DFT results

According to r²SCAN, Be2GeSiAs2P2 [P1] has a bulk modulus of 88 GPa.
According to v2-sregTM, a (0001) slab of TaRu3 [P63/mmc] (4.3-Å-thick slab) has a density of states within about 0.2 eV of the Fermi level of 1.208 states/eV per atom.
According to r²SCAN, CaPdRuGe2 [I-4m2] has a density of states within about 0.4 eV of the Fermi level of 0.374 states/eV per atom.
According to WC, neutral oxygen in an interstitial position in CuZn15 [P-6m2] (48-atom supercell, Zn-rich conditions) (remark: doubtful: it includes the strain energy of another functional's geometry) has a defect formation energy of -1.67 eV.
At the LDA level, a (10-10) slab of SrMg2Ag2Sn2 [R-3m] (4.1-Å-thick slab) (remark: doubtful: it includes the strain energy of another functional's geometry) shows a surface energy of 1.04 J/m2.
According to PET-OMat-S (machine-learned potential), Pt4Cu3Al [C2/m] has an elastic constant C44 of 92.31 GPa, a Poisson's ratio (Hill average) of 0.353, a longitudinal speed of sound in a polycrystal of 4.275 km/s, a transverse speed of sound in a polycrystal of 2.040 km/s and an elastic Debye temperature of 284.0 K.
According to PBEsol, a (110) slab of RhCu4Al5 [P4/m] (13.9-Å-thick slab) has a work function of 4.30 eV.
At the r²SCAN level, a (001) film of MgTaGe (slab thickness of about 14 Å, indexed in the ordered cell, Mg atoms nearest the surface replaced with Cd) shows a work function of 4.40 eV.
At the GFN1-xTB (tight binding) level, ordered Si0.5Ge8.5C [Pm] (dopants on mutually distant sites) shows a density of states within about 0.4 eV of the Fermi level of 0.133 states/eV per atom.
At the r²SCAN level, an antimony-for-germanium substitution in BaAuAl2Ge [I4mm] (substitution level 1/5) shows a density of states within about 0.4 eV of the Fermi level of 0.298 states/eV per atom.
At the r²SCAN level, NbMoCr4 [F-43m] shows a density of states within about 0.4 eV of the Fermi level of 1.205 states/eV per atom.
At the PBEsol level, a neutral Sc-on-Mg antisite in Mg2ScAu4Al [R-3m] (32-atom cell) shows a density of states within about 0.4 eV of the Fermi level of 0.383 states/eV per atom.
According to r2SCAN+rVV10, a (100) slab of Ga2BN2P [Imm2] (8.0-Å-thick slab) has a calculated band gap of 1.63 eV.
At the HSE06 level, a neutral oxygen vacancy in MgScNO [P4/mmm] (supercell of 32 atoms) shows a calculated gap between filled and empty levels of 0.909 eV.
At the PBEsol level, UPTe [I4/mmm] shows a lattice constant a of 4.014 Å, a lattice constant c of 16.50 Å, a density of 9.909 g/cm³, a mean distance to the nearest neighbour of 2.838 Å and a shortest distance between two atoms of 2.708 Å. In experiments on UPTe (I4/mmm), a = 4.1, c = 17.026 Å (diffraction).
According to LDA, a neutral native potassium interstitial in KMnSbI6 [P312] (27-atom cell, chemical potentials of the pure elements) (remark: doubtful: it includes the strain energy of another functional's geometry) has a defect formation energy of -1.40 eV.